Mo (molybdenum), uniaxial strain ε = +1% along [111] by GGA-PBEsol -> resistivity from phonons at 300 K (in the basal plane) 5.360 μΩ cm, resistivity from phonons at 300 K (along c) 5.380 μΩ cm, electron-phonon coupling constant λ 0.431, electrons' mean free path at 300 K 12.58 nm [measured: unstrained Mo (Im-3m): resistivity = 5.17 μΩ cm (273 K), resistivity = 5.34 μΩ cm (polycrystal, 293 K, handbook value), electron–phonon coupling constant = 0.41 (by McMillan's formula, inverted McMillan formula from Tc and the Debye temperature)]
ScAlP₂ (P4̄m2) by GGA-PBEsol -> elastic constant C13 63.72 GPa, elastic constant C33 114.9 GPa, elastic constant C44 4.53 GPa, Poisson's ratio (Hill average) 0.435, longitudinal speed of sound in a polycrystal 6.028 km/s, transverse speed of sound in a polycrystal 2.047 km/s
MAX-phase Ti₂CGe, (0001) in-plane biaxial strain of +2% by GGA-PBEsol -> volume 13.4 Å³/atom
W (tungsten) by EAM (force field) -> volume 15.8 Å³/atom [measured: volume = 15.85 Å³/atom (diffraction)]
Cs3NaF4 (Pm-3m) by GGA-PBEsol -> mean electronic relative permittivity 2.308, long-wavelength refractive index (mean over directions) 1.519, birefringence (extraordinary less ordinary index) 0.000
wurtzite InN (P63mc) by GGA-PBEsol -> bulk modulus 135 GPa [measured: bulk modulus = 125.5 GPa (wurtzite, fitted with unusually high pressure derivative 12.7, angle-dispersive X-ray diffraction)]
ordered Mg₀.₅Cd₀.₅Te (Cm) by r²SCAN+rVV10 (remark: doubtful: it includes the strain energy of another functional's geometry) -> energy of mixing from CdTe and MgTe in the P63mc structure 2.257 meV/atom
ordered Ga₀.₅In₀.₅N (R3̄m) by r²SCAN -> volume 11.0 Å³/atom
chalcopyrite lithium indium telluride (I4̄2d) by LDA -> formation energy -0.59 eV/atom
ScInN2 (P-4m2) by MACE-MPA-0 (machine-learned potential) -> bulk modulus 119 GPa
Rb₄ClF₃ (Pm3̄m) by GGA-PBE -> transverse speed of sound in a polycrystal 1.838 km/s, elastic Debye temperature 200.2 K
AlB2-type zirconium diboride by GGA-PBEsol -> resistivity from phonons at 300 K (in the basal plane) 4.494 μΩ cm, resistivity from phonons at 300 K (along c) 5.641 μΩ cm, electron-phonon coupling constant λ 0.115, electrons' mean free path at 300 K 50.84 nm [measured: resistivity = 9.2 μΩ cm (hexagonal), resistivity = 9 μΩ cm (C32, 293 K)]